DFT results

r2SCAN meta-GGA run on Si: silicon with 1 As and 2 Ga added, and 1 Si removed, structure e46c00 finished: E − E_start = -0.57 eV
r2SCAN+D4 run on beta-hafnium nitride bromide finished: formation energy from the elements = -1.95 eV per atom
r2SCAN meta-GGA run on (210) BaAg surface [Pnma, No. 62] finished: surface energy = 0.44 J m⁻²
r2SCAN meta-GGA run on CaAuPb [Pmmn, No. 59] finished: atomic volume = 25.4 Å^3/atom
HSE06 hybrid DFT run on CaPtH₄ [I4/mcm, No. 140] finished: calculated minimum direct energy gap = 3.62 eV
HSE (33% exact exchange) with PBEsol spin-orbit shift run on CdTe, doped with 10^16.9 cm⁻³ Li, grown at 650 °C with anion share 1 finished: thermal ionisation energy of the acceptor = 0.0498 eV
r2SCAN+rVV10 run on BaCd [Pm-3m, No. 221] finished: ρ = 5.61 g cm⁻³, formation energy with respect to competing phases = -24 meV atom⁻¹, E_coh = 2.12 eV per atom, density of states at the Fermi level = 0.69 per eV per atom
r2SCAN meta-GGA run on Na₂Zn(SeO₄)₂·2H₂O [P-1, No. 2] finished: atomic volume = 10.8 Å^3/atom; vs lab value: volume = 10.91 Å³/atom (diffraction)